DFT results

* Mg4 S1 Se3 in Pm-3m, at 3 GPa: r2SCAN unit cell dimension a 5.329 Å, crystal density 4.017 g/cc, nearest-neighbor distance averaged over all atoms 2.665 Å, minimum first-shell distance around S 2.665 Å, maximum first-shell bond length around sulfur 2.665 Å, volume change -3.876 %
* Ge1 Ni2 Ru2 Si3 Sr2 in C2, +1.5% biaxial strain in the (001) plane: r2SCAN+rVV10 near-Fermi-level density of states (DOS, window half-width ≈ 0.2 eV) 0.361 states/eV per atom, E_strain 4.645 meV per atom, direction-averaged in-plane stress σip (positive for tension) 2.732 GPa
* BaCaY4O8 in F-43m: MACE-MPA-0 (machine-learned potential) mean atomic volume 17.2 A^3/atom
* Sc-W compound ScW5 in Cmmm: HSE03+SOC mean atomic volume 16.4 A^3/atom
* Sr2Ni3 in Immm: PET-OMat-S (machine-learned potential) heat of formation -0.01 eV per atom
* Cu-Sn compound CuSn2 in Fm-3m: PBEsol mean atomic volume 21.8 A^3/atom
* yttrium gallium nitride (YGaN2) in P2/m, on the lattice of ScGaN2: OFR2 computed smallest direct gap 1.173 eV
* Ti-Mn-Ir-Sn compound TiMnIrSn in F-43m: r2SCAN directionally averaged hole effective mass (harmonic mean) 0.360 m_0
* Ga1 In1 S1 Se1 in P3m1, +0.75% biaxial strain in the (0001) plane: LDA E_strain 0.732 meV per atom, direction-averaged in-plane stress σip (positive for tension) 0.684 GPa
* iridium germanide (Ir3Ge) in I4/mcm: HSE06 ΘD (elastic) 370.8 K
* BaBi2Al2O7 in R32: LDA (remark: doubtful: it includes the strain energy of another functional's geometry) heat of formation -2.48 eV per atom
* As1 Fe1 Ga2 S3 in Cm, on the lattice of Ga2AlAsS3: AM05 near-Fermi-level density of states (DOS, window half-width ≈ 0.2 eV) 0.585 states/eV per atom, electron spin polarization in an energy window around EF -36.87 %, largest on-site spin moment 3.325 μB
* Al2 As1 P1 in P-4m2: AM05 mean atomic volume 21.6 A^3/atom
* WMoRh2 in Pmm2: r2SCAN ρ(300 K) 13.2 micro-ohm cm
* Cs6OTe2 in P-3m1: vdW-DF3-opt2 mean atomic volume 40.8 A^3/atom
* C2 Na1 O2 in C2/m: r2SCAN B0 34 GPa
* Ag1 Li1 Se6 Sr2 Y2 in Amm2: HSE06 (remark: without LO-TO splitting) highest optical phonon frequency at Γ 403 cm⁻¹
* CdHgZn2S4 in I-42m: WC computed band-gap energy 0.91 eV
* Cd5Sn3Se8 in R-3m: PBEsol heat of formation -0.47 eV per atom
* As2 Ga3 In1 Sb2 in P3m1: HSE06 (remark: doubtful: it includes the strain energy of another functional's geometry) heat of formation -0.29 eV per atom
* Pt-Pd-In compound PtPdIn in C2/m: PET-OMat-S (machine-learned potential) lowest q = 0 optical phonon frequency ν_opt (minus sign if imaginary) 62.05 cm⁻¹
* Al1 Ga3 In2 P4 Sb2 in Cm: OFR2 (remark: doubtful: it includes the strain energy of another functional's geometry) heat of formation -0.24 eV per atom
* Na5CuSbAs in R3m: r2SCAN heat of formation -0.46 eV per atom
* RaHfO3 in Pm-3m: PBEsol lowest q = 0 optical phonon frequency ν_opt (minus sign if imaginary) 107.8 cm⁻¹, ⟨ε∞⟩ 4.840, n_avg (long-wavelength limit, mean over directions) 2.200, Δn (ne − no) 0.000
* alpha-Sr2VO4 in I4/mmm, +2% biaxial strain in the (001) plane: PET-OMat-S (machine-learned potential) (remark: without LO-TO splitting) highest optical phonon frequency at Γ 599 cm⁻¹ [experiment: unstrained Sr2VO4 (tetragonal K2NiF4-type, I4/mmm): highest zone-centre phonon = 612 cm⁻¹ (ceramic, 13 K, infrared reflectivity)]
* cesium rubidium gold antimonide (Cs3RbAu2Sb2) in Pm: r2SCAN mean atomic volume 41.6 A^3/atom
* C1 N4 Ta3 Ti2 in P-6m2: r2SCAN near-Fermi-level density of states (DOS, window half-width ≈ 0.2 eV) 0.321 states/eV per atom, electron spin polarization in an energy window around EF 44.46 %, largest on-site spin moment 0.433 μB
* Br1 Cl3 Pd1 Rb2 in Amm2: PBEsol (remark: doubtful) directionally averaged hole effective mass (harmonic mean) 3.690 m_0
* indium gallium aluminum arsenide (In2GaAlAs4) in P-4m2: PBEsol ΘD (elastic) 284.7 K
* platinum aluminum gallium germanide (Pt4AlGa3Ge4) in P-43m, -1% uniaxial strain along [001]: CHGNet 0.3.0 (machine-learned potential) mean atomic volume 18.2 A^3/atom
* B2 Ga1 In1 Sb4 in Amm2: HISS computed band-gap energy 0.15 eV
* S1 Se1 Te2 W2 in Pm: r2SCAN+rVV10 directionally averaged hole effective mass (harmonic mean) 0.851 m_0, highest zone-center phonon frequency of the computed cell 376.6 cm⁻¹, mixing energy relative to WSTe and WSeTe in the R3m structure -2.557 meV per atom